First-principles data

## BSi2P (space group I-42d)
PBEsol results
remark: without LO-TO splitting
top zone-centre optical mode: 764 1/cm

## CsRbH4N2 (space group Pm), +3% biaxial strain in the (001) plane
PET-MAD-S 1.6+D3(BJ) (machine-learned potential) results
strain energy: 2.335 meV/atom
average in-plane stress (σxx + σyy)/2 (tensile > 0): 0.765 GPa

## LaGaAl₃ (space group No. 107)
PET-MAD-S 1.6 (machine-learned potential) results
ΔHf: -0.5 eV atom⁻¹

## Cu₂STe (space group No. 115)
LDA results
DOS within ~0.2 eV of EF: 0.621 states/eV per atom
avg. Fermi velocity vF: 4.739 10⁵ m/s
Hill shear modulus: 10.21 GPa
E_VRH: 29.52 GPa
C11: 102.3 GPa
C12: 75.94 GPa

## CsInW₂O₈ (space group No. 164)
GAM results
average high-frequency dielectric constant: 2.748
isotropically averaged refractive index n(λ → ∞): 1.658
birefringence (ne − no): -0.034

## AuCd₅ (space group No. 189)
HSE06 results
lowest optical phonon frequency at Γ (imaginary shown as negative): 52.83 1/cm

## Ru2Al3 (space group I4/mmm), +2% uniaxial strain along [100]
PBEsol results
DOS within ~0.2 eV of EF: 0.276 states/eV per atom
strain energy: 4.302 meV/atom
stress along the uniaxial loading direction (positive for tension): 5.107 GPa

## In4S4TeSe (space group Imm2)
r2SCAN+D3(BJ) results
average high-frequency dielectric constant: 4.965
isotropically averaged refractive index n(λ → ∞): 2.228

## CuHg₂GaS₄ (space group No. 82), at the lattice parameters of CuHg₂GaSe₄
r²SCAN results
mean NN distance: 2.470 Å
average nearest-neighbor distance at the 4-coordinate S site: 2.554 Å

## ScCoAl₅ (space group No. 123)
PBEsol+DMFT results
largest persistent d-electron local moment in the paramagnet: 0.047 μ_B
max. instantaneous d moment: 1.307 μ_B
quasiparticle mass enhancement: 1.082

## Cu₃Zn (space group No. 187)
r²SCAN results
phonon resistivity ρph perpendicular to c at T = 300 K: 3.972 μΩ·cm
phonon-limited electrical resistivity ρc at 300 K: 3.301 μΩ·cm
dimensionless electron–phonon coupling λel-ph: 0.257
electronic mean free path at T = 300 K: 22.43 nm

## ReO3-type WO₃
LDA results
remark: without LO-TO splitting
top zone-centre optical mode: 603 1/cm

## LaMoN3 (space group Pmc21)
r2SCAN+SOC results
effective mass of electrons: 0.87 m₀

## IrInO₄ (space group No. 14)
HISS results
remark: doubtful
theoretical VBM–CBM gap: 1.3 eV

## Si₃Ge₇ (space group No. 160), +1% equibiaxial strain in (0001)
GAM results
strain energy: 1.900 meV/atom
average in-plane stress (σxx + σyy)/2 (tensile > 0): 1.605 GPa

## Al₂Se₃ (space group No. 9), +1% equibiaxial strain in (001)
PET-MAD-S 1.6 (machine-learned potential) results
atomic volume: 26 Å^3/atom
experiment: unstrained Al2Se3 (Cc): volume 24.63 Å³/atom (diffraction)

## Mg₂As₂O₇ (space group No. 12), at 15 gigapascals
HSE06 results
theoretical smallest direct gap: 6.206 eV

## SrHfSe₃ (space group No. 2), at the lattice parameters of BaHfSe₃
PBEsol results
theoretical smallest direct gap: 0.235 eV

## NaGeAs (space group No. 156)
PET-OMat-S (machine-learned potential) results
C44: 10.37 GPa
ν_VRH: 0.267
polycrystalline longitudinal sound velocity: 3.805 km/s
polycrystalline transverse sound velocity: 2.146 km/s
Debye temperature derived from elastic moduli: 244.7 K

## Ge₃PbC₄ (space group No. 6)
PET-OMAD-S (machine-learned potential) results
ΔHf: 0.9 eV atom⁻¹

## MgZn2Sc2O6 (space group R3m)
r2SCAN+D3(BJ) results
remark: doubtful: it includes the strain energy of another functional's geometry
ΔHf: -2.8 eV atom⁻¹

## Si₃P₄ (space group No. 227)
HSE06 results
atomic volume: 17 Å^3/atom

## Mg2HfZrN4 (space group P2/m), +2.4% biaxial strain in the (010) plane
PET-OMat-S (machine-learned potential) results
strain energy: 16.21 meV/atom
average in-plane stress (σxx + σyy)/2 (tensile > 0): 9.208 GPa

## Ga (space group No. 166), at 2 gigapascals
HSE06 results
atomic volume: 21 Å^3/atom
experiment: Ga (Cmcm) at ambient pressure: volume 18.68 Å³/atom (257 K, diffraction)